DFT results

La<sub>4</sub>N<sub>2</sub>Te<sub>3</sub> (C2/c, #15); r2SCAN+SOC; volume: 29.2 Å³ per atom
ilmenite-type magnesium metagermanate (R-3, #148), uniaxial [0001] strain of -1%; r2SCAN+D3(BJ); volume: 9.5 Å³ per atom; vs experiment: unstrained MgGeO3 (R-3): volume = 9.67 Å³/atom (diffraction)
B<sub>2</sub>NP (R3m, #160); SevenNet-l3i5 (machine-learned potential); volume: 8.3 Å³ per atom
ordered Al<sub>0.6</sub>Ga<sub>0.4</sub>As (Imm2, #44); r2SCAN; volume: 22.8 Å³ per atom
L10 AuCu, uniaxial [100] strain of -1%; r2SCAN; volume: 14.5 Å³ per atom; vs experiment: unstrained AuCu (P4/mmm): volume = 14.39 Å³/atom (diffraction)
InGaAl2O6 (R-3), +1% uniaxial strain along [0001]; r2SCAN; volume: 10.6 Å³ per atom
VNi2Al (Fm-3m); HSE06; volume: 11.8 Å³ per atom
BaGa<sub>5</sub> (P6/mmm, #191); HSE06; volume: 22.7 Å³ per atom
Zn2Y2Cu2As3P (#8), under biaxial strain of -2% in the (001) plane; PET-OMAD-S (machine-learned potential); volume: 18.2 Å³ per atom
ordered Ba<sub>0.2</sub>Sr<sub>0.2</sub>Ca<sub>0.6</sub>Te (Cm, #8); PBEsol; volume: 34.2 Å³ per atom
Cd4HgSSe4 (R3m), +0.8% biaxial strain in the (0001) plane; SOGGA; volume: 27.6 Å³ per atom
Ag<sub>2</sub>ZnSiS<sub>4</sub> (I-4, #82); PBEsol; volume: 20.2 Å³ per atom
RbInS<sub>2</sub> (I4/mcm, #140); AM05; volume: 27.8 Å³ per atom; vs experiment: RbInS2 (C2/c): volume = 29.33 Å³/atom (diffraction)
IrAl<sub>5</sub> (Pmmm, #47), biaxially strained by +0.8% in the (010) plane; PET-OMAD-S (machine-learned potential); volume: 15.0 Å³ per atom
delafossite YCuO<sub>2</sub> (R-3m, #166), biaxially strained by +2% in the (11-20) plane; vdW-DF3-opt1; volume: 15.5 Å³ per atom
BaCuGe3 (Fmm2); r2SCAN; volume: 21.2 Å³ per atom
ordered Sn<sub>0.2</sub>Ge<sub>0.8</sub> (Imma, #74), biaxially strained by -1.2% in the (100) plane; PBEsol; volume: 24.7 Å³ per atom
WMo<sub>8</sub> (I4/mmm, #139), biaxially strained by +3.6% in the (100) plane; PET-MAD-S 1.6 (machine-learned potential); volume: 16.6 Å³ per atom
ordered PbGe<sub>0.25</sub>Sn<sub>0.75</sub> (Cmm2, #35), uniaxial [001] strain of +2.4%; PET-MAD-S 1.6 (machine-learned potential); volume: 36.9 Å³ per atom
Tl<sub>2</sub>HSI (P4mm, #99); HSE06; volume: 31.5 Å³ per atom
Sc4BiSb3Te4 (I4mm); PET-OMat-S (machine-learned potential); volume: 27.3 Å³ per atom
NaLaAuBi (F-43m); PBEsol; volume: 26.6 Å³ per atom
Cd<sub>3</sub>SSe<sub>2</sub> (I-4m2, #119); LDA; volume: 26.5 Å³ per atom
YCu3As2 (P-3m1); r2SCAN; volume: 16.2 Å³ per atom
PtCu (Pm-3m, #221); WC; volume: 13.3 Å³ per atom
Cs<sub>3</sub>O<sub>4</sub>F (I4/mmm, #139); HSE06; volume: 24.7 Å³ per atom
K<sub>2</sub>PtS<sub>2</sub> (Cmc2<sub>1</sub>, #36), 3 GPa; AM05; volume: 23.0 Å³ per atom; vs experiment: K2PtS2 (Immm) at ambient pressure: volume = 23.82 Å³/atom (diffraction)
half-Heusler LiCdAs (F-43m); LDA; volume: 19.4 Å³ per atom
GdAsO4 (I41/amd); PBEsol; volume: 13.5 Å³ per atom
ordered AlAs<sub>0.5</sub>Sb<sub>0.5</sub> (P-4m2, #115), biaxially strained by +2.4% in the (001) plane; rSCAN; volume: 26.7 Å³ per atom
In<sub>5</sub>N<sub>2</sub>PSbAs (Cm, #8); rev-vdW-DF2; volume: 23.7 Å³ per atom
SrAlF<sub>6</sub> (Fm-3m, #225), biaxially strained by +2.4% in the (001) plane; PET-MAD-S 1.6 (machine-learned potential); volume: 19.3 Å³ per atom